Computed values

When the HfSiO4 (110) surface (space group I41/amd) (9.3-Å-thick slab) is calculated with HSE06@PBE, the theoretical smallest direct gap is 6.291 eV. When RbC2N3 (space group Pbcm) is calculated with HSE06@PBE, the theoretical largest E_g near the Fermi energy is 5.800 eV and the theoretical energy gap between occupied and unoccupied states is 5.800 eV. We ran DFT-PBEsol on the (110) surface of B2 FeRh (space group Pm-3m) (8.4 Å film) and found that its average nearest-neighbor distance is 2.535 Å, its slab thickness between the outermost nuclei is 6.408 Å and its separation of the closest pair of atoms is 2.492 Å. We ran DFT-PBEsol on Ta5NbN6 (space group P-6) and found that its a is 5.182 Å and its unit cell dimension c is 5.790 Å. When the cubic ZrN (110) surface (6.4-Å-thick slab) is calculated with PET-MAD-S 1.6 (machine-learned potential), the E_surf is 2.82 J m-2. When Nb3W3C5 (space group Cm) is calculated with revPBE (remark: doubtful: it includes the strain energy of another functional's geometry), the heat of formation is -0.29 eV atom⁻¹. When the neutral As_i defect in CuPt-ordered Ga2AsSb (space group R3m) (28 atoms/cell) is calculated with DFT-PBEsol, the near-Fermi-level density of states (DOS, window half-width ≈ 0.4 eV) is 0.124 states/eV per atom. In the lab, bulk NaBr (Fm-3m) shows a band gap of 7.1 eV. We ran HSE06@PBE on the B1 NaBr (001) surface (6.0-Å-thick slab) and found that its theoretical smallest direct gap is 5.403 eV. We ran DFT-PBE on a slab cut parallel to the (11-20) plane of CaMgSi (film thickness ~9 Å, plane indexed on the ordered lattice, Cd replacing the outermost Mg atoms) and found that its near-Fermi-level density of states (DOS, window half-width ≈ 0.2 eV) is 0.599 states/eV per atom. When a slab cut parallel to the (11-20) plane of AlBN2 (~7 Å thick ({110} of the parent cubic lattice)) is calculated with HSE03, the theoretical smallest direct gap is 3.223 eV. We ran DFT-PBE on the (11-20) surface of Ga3AlAs2Sb2 (space group P3m1) (10.5 Å film) and found that its IP is 4.83 eV. We ran SevenNet-l3i5 (machine-learned potential) on the CoNi2Si6 (100) surface (space group I4/mmm) (5.7-Å-thick slab) and found that its E_surf is 1.35 J m-2. We ran DFT (LDA) on the HfZr2S6 (11-20) surface (space group P-3m1) (4.7-Å-thick slab) (remark: doubtful: it includes the strain energy of another functional's geometry) and found that its E_surf is 0.22 J m-2. We ran r2SCAN+rVV10 on Ge substituting for Si (4-fold site) in Si3Se2O4 (space group C2) (1 in 9) and found that its theoretical largest E_g near the Fermi energy is 2.001 eV and its theoretical energy gap between occupied and unoccupied states is 2.001 eV. When a neutral Cu vacancy in CoCu (space group R-3m) (32-atom cell, Co-rich) is calculated with DFT-PBEsol, the E_form is 1.65 eV. We ran DFT-PBE on the Sb_Sn defect in HfSnSi2O8 (space group I-4m2) (1/4 substitution) and found that its net spin magnetization integrated over the cell is 0.926 Bohr magnetons and its largest single-site spin moment (m_max) is 0.181 Bohr magnetons. When VCoAg (space group Imm2) is calculated with DFT-PBE (remark: doubtful), the a is 2.967 Å, the lattice parameter b is 3.117 Å, the unit cell dimension c is 9.049 Å, the density is 8.641 g cm⁻³, the average nearest-neighbor distance is 2.504 Å and the separation of the closest pair of atoms is 2.381 Å. When the Sb4Se3Te3 (010) surface (space group C2/m) (4.1-Å-thick slab) is calculated with DFT (LDA) (remark: doubtful: it includes the strain energy of another functional's geometry), the E_surf is 0.32 J m-2. When Rb2SnBr3Cl3 (space group Fmm2) is calculated with PET-OMat-S (machine-learned potential), the atomic volume is 34.6 Å3/atom. We ran PBE+D3(BJ) on the In2AsSb (100) surface (space group Pmn21) (9.1-Å-thick slab) (remark: doubtful: it includes the strain energy of another functional's geometry) and found that its E_surf is 0.54 J m-2. We ran DFT-PBE on Ga3Nb3N8 (space group Pm) and found that its atomic volume is 14.3 Å3/atom. We ran PET-OMAD-S+D3(BJ) (machine-learned potential) on the neutral v_Ir defect in IrSi (space group P213) (iridium-rich, 32 atoms/cell) and found that its E_form is 1.49 eV. We ran DFT-PBE on HfZrSi2 (space group P21/m) and found that its near-Fermi-level density of states (DOS, window half-width ≈ 0.2 eV) is 0.253 states/eV per atom. In the lab, Ag (Fm-3m) shows a mean surface energy of 1.1 J/m² (at the melting point). We ran AM05 on the (111) surface of Ag (space group Fm-3m) (12.0 Å film) (remark: doubtful: it includes the strain energy of another functional's geometry) and found that its E_surf is 0.89 J m-2.